Simulation summary

Task: estimate the DFT-HSE06 result for Ba₅Bi₅O₁₃ (space group C2).
Answer: calculated energy band gap 0.99 eV

Q: What does DFT-r2SCAN give for Mg₃Mo₂Al₁₈ (space group Fd-3m) (remark: metallic, and in good metals electrons carry most of the heat)?
A: The K/μ is 1.54, the speed of longitudinal sound waves is 7.54 km s⁻¹, the transverse sound velocity is 4.45 km s⁻¹, the Debye velocity is 4.93 km s⁻¹, the characteristic Debye temperature Θ is 573 K and the κ_min is 1.4 W/m-K.

Q: What does DFT-r2SCAN give for V6IrGa (space group Amm2)?
A: The V-3d N(E_F) per eV per V atom is 0.42, the Ir-5d N(E_F) per eV per Ir atom is 0.17, the Ga-4s N(E_F) per eV per Ga atom is 0.006 and the Ga-4p N(E_F) per eV per Ga atom is 0.039.

Task: estimate the DFT-r2SCAN result for ZrRh₅As (space group P4/mmm).
Answer: color coordinate L* 78, a* -2, b* (CIELAB color) -3 and CIELAB chroma 4

Task: estimate the DFT-r2SCAN result for Ca₅Al₂Ge₂N₈ (space group Pbcn).
Answer: hole effective mass along the b axis 0.52 m₀ and hole effective mass along [100] 1.4 m₀

Task: estimate the DFT-HSE06 result for CoSb₂O₄ (space group P4₂/m).
Answer: size of the largest magnetic moment inside any cobalt atomic sphere 2.62 μB
When CoSb2O4 (P42/mbc) is measured, the ordered moment is 3.73 μB (for Co, neutron powder diffraction).

Q: What does DFT-r2SCAN give for LiPtCd2 (space group Fm-3m)?
A: The color coordinate L* is 89, the a* is 1, the b* (CIELAB color) is 19 and the CIELAB chroma is 19.

Task: estimate the DFT-r2SCAN result for AgNbSe₂ (space group P6₃/mmc).
Answer: second-order elastic constant C11 126 GPa, second-order elastic constant C12 30.3 GPa, second-order elastic constant C13 49.4 GPa, second-order elastic constant C33 255 GPa and second-order elastic constant C44 7.1 GPa

Task: estimate the DFT-r2SCAN result for Rb2AgCuF6 (space group Fm-3m).
Answer: net magnetic moment μ 0.00 μB/atom

Q: What does DFT-HSE06 give for zinc-blende CoO (space group F-43m)?
A: The calculated energy band gap is 2.36 eV.

Task: estimate the r2SCAN shifted to the HSE06 gap result for RuAs4 (space group P21/c).
Answer: calculated energy difference ΔE (absorption onset minus band gap) 0.23 eV, direct absorption edge (α = 10 μm⁻¹) 1.62 eV, 589 nm absorption coefficient due to k-conserving transitions 28 per μm and maximum theoretical PV efficiency for a 0.5-micrometer-thick absorber (direct absorption only) 20.8 %

Q: What does DFT-r2SCAN give for Eu₃Ir₄Ge₄ (space group I-43m)?
A: The per-atom electron population of the occupied Eu(5d) states is 1.7, the occupied Eu 5d band centre relative to E_F is -3.34 eV, the per-atom electron population of the occupied Eu(4f) states is 6.8, the occupied Eu 4f band centre relative to E_F is -0.34 eV, the per-atom electron population of the occupied Ir(5d) states is 8.0 and the occupied Ir 5d band centre relative to E_F is -3.08 eV.